When Ge2As2Te5 [P-3m1] (under uniaxial strain of -2.25% in the [11-20] direction, other dimensions fixed) is calculated with r²SCAN+rVV10 (remark: without LO-TO splitting), the ω_max(Γ) is 200 cm^-1.

When AgLaBaS3 [Cmcm] (under uniaxial strain of +3% in the [001] direction, other dimensions fixed) is calculated with r2SCAN, the theoretical electronic band gap is 2.20 eV.

We ran PET-OMat-S (machine-learned potential) on In5As3SO2 [Pmm2] (-0.8% [100] uniaxial strain) (remark: without LO-TO splitting) and found that its ω_max(Γ) is 469 cm^-1.

When In4SnS3 [I4/mmm] is calculated with r2SCAN, the enthalpy of formation is -0.44 eV per atom.

When ZnMg2S2Te [Cmc2_1] is calculated with HSE12, the theoretical electronic band gap is 3.79 eV.

Experiment gives GaNi2Zr (Fm-3m) a volume of 14.21 Å³/atom (diffraction). We ran rev-vdW-DF2 on Heusler GaNi2Zr [Fm-3m] and found that its cell volume per atom is 14.0 Å^3/atom.

We ran PET-OMat-S (machine-learned potential) on CoRuHfP2 [I-4m2] and found that its isotropic shear modulus μ (Hill approximation) is 69.20 GPa, its polycrystalline Young's modulus (Hill) is 186.6 GPa, its C11 is 285.3 GPa, its C12 is 145.6 GPa, its C13 is 161.0 GPa and its C33 is 347.8 GPa.

When PdNiCo4Y6 [I4/mmm] is calculated with r2SCAN, the DOS near E_F (about ±0.4 eV) is 0.455 states/eV per atom, the spin polarization near the Fermi level is 21.53 %, the highest zone-center phonon frequency of the computed cell is 192.2 cm^-1, the highest spin magnetic moment among all atomic sites is 1.358 μ_B and the energy relative to the composition-weighted average of Y3Co2Ni and Y3Co2Pd in their P4/mmm forms is 4.618 meV atom⁻¹.

Experimentally, BiSeBr (Pnma) has a highest zone-centre phonon of 180 cm⁻¹ (film, Raman). When BiSeBr [P21/m] (+1.12% shear strain between [010] and [100]) is calculated with HSE06+D3 (remark: without LO-TO splitting), the ω_max(Γ) is 185 cm^-1.

We ran r²SCAN+SOC on Pt3PdMg4Ca2 [Amm2] (remark: doubtful: it includes the strain energy of another functional's geometry) and found that its energy relative to the composition-weighted average of CaMg2Pt2 and CaMg2Pd2 in their I4/mmm forms is -0.758 meV atom⁻¹.

We ran HSE06 on hafnium silicate [I4_1/amd] ((100) plane strained biaxially by -1%) (remark: doubtful: the k-points may have missed a band edge, or a crossing of bands) and found that its theoretical lowest direct band-gap energy E_dir is 7.660 eV.

We ran MACE-MPA-0 (machine-learned potential) on In2NBi [P4/nmm] and found that its enthalpy of formation is 0.25 eV per atom.

We ran HSE06 on Bi2Mg4AsPO12 [Amm2] (P = 6 GPa) and found that its theoretical electronic band gap is 5.04 eV.

We ran LDA on TaBaO3 [Pm-3m] and found that its DOS near E_F (about ±0.4 eV) is 0.216 states/eV per atom.

We ran PBEsol+DMFT on ZnNiAs [F-43m] and found that its largest persistent d-electron local moment in the paramagnet is 0.049 μ_B, its maximum equal-time d-shell moment is 0.946 μ_B and its ratio of the quasiparticle effective mass to the band mass is 1.160.

When ZnPt2Ag [I-4m2] (same cell size and shape as RhPt2Zn) is calculated with MS2, the DOS near E_F (about ±0.2 eV) is 0.554 states/eV per atom and the average v_F is 4.608 10⁵ m/s.

We ran PET-OMAD-S (machine-learned potential) on Al4N2PAs [I-42m] and found that its cell volume per atom is 15.2 Å^3/atom.

We ran HISS on CoRuVSi3 [R3m] ((0001) biaxial strain, ε_∥ = +2%, ε_⊥ = 0) and found that its theoretical electronic band gap is 0.00 eV.

When AuLaSTe [R-3m] is calculated with rVV10, the unit cell dimension a is 4.736 Å, the c-axis lattice parameter is 36.37 Å, the volumetric mass density is 6.989 g cm⁻³ and the mean nearest-neighbour (NN) spacing is 2.808 Å.

When SbRhF6 [R-3] is calculated with N12, the harmonic mean of the directional hole effective masses is 4.020 m_e.

In the lab, KNO3 (Pnma) shows a formation enthalpy of -495 kJ/mol (298 K). We ran HSE06 on potassium nitrate [R3m] and found that its enthalpy of formation is -1.00 eV per atom.

When PdPtSr4 [C2/m] is calculated with r2SCAN, the θ_D^el is 127.4 K.

When BaCu4Sb2 [Cmmm] is calculated with PBEsol, the cell volume per atom is 20.3 Å^3/atom.

When B4PBiSb2 [R3m] is calculated with HSE06, the enthalpy of formation is 0.37 eV per atom.

When Al2InNAs2 [P3m1] is calculated with PET-OMat-S (machine-learned potential), the cell volume per atom is 20.7 Å^3/atom.

When Na2RbCs3As2 [P3m1] (same cell size and shape as Cs3RbNa2P2) is calculated with HSE06 (remark: doubtful: it relaxed to a cell whose proportions differ from the given one's by over 8%), the lowest zone-center optical phonon frequency (negative if imaginary) is 17.67 cm^-1.

We ran r²SCAN+rVV10 on Ge4S2Se5Te [P3m1] (remark: without LO-TO splitting) and found that its ω_max(Γ) is 359 cm^-1.

When Fe4TiMg [F-43m] is calculated with LDA (remark: doubtful), the DOS near E_F (about ±0.2 eV) is 0.826 states/eV per atom, the spin polarization near the Fermi level is 21.78 % and the highest spin magnetic moment among all atomic sites is 1.601 μ_B.

We ran PBEsol on Co2YCaGe2 [P-3m1] and found that its cell volume per atom is 18.2 Å^3/atom.

We ran LDA (VWN) on NbTi2Se6 [R-3] and found that its DOS near E_F (about ±0.4 eV) is 0.509 states/eV per atom.

When Ti2Rh [I4/mmm] (-3.6% biaxial strain in the (001) plane, other dimensions held) is calculated with SG4, the average v_F is 4.922 10⁵ m/s, the strain energy E_s is 58.87 meV atom⁻¹ and the direction-averaged in-plane stress σ_ip (positive for tension) is -18.02 GPa.

When Mg3CdRh4Ge2 [Cm] is calculated with WC (remark: doubtful: it includes the strain energy of another functional's geometry), the energy relative to the composition-weighted average of Mg2Rh2Ge and Cd2Rh2Ge in their Immm forms is -5.302 meV atom⁻¹.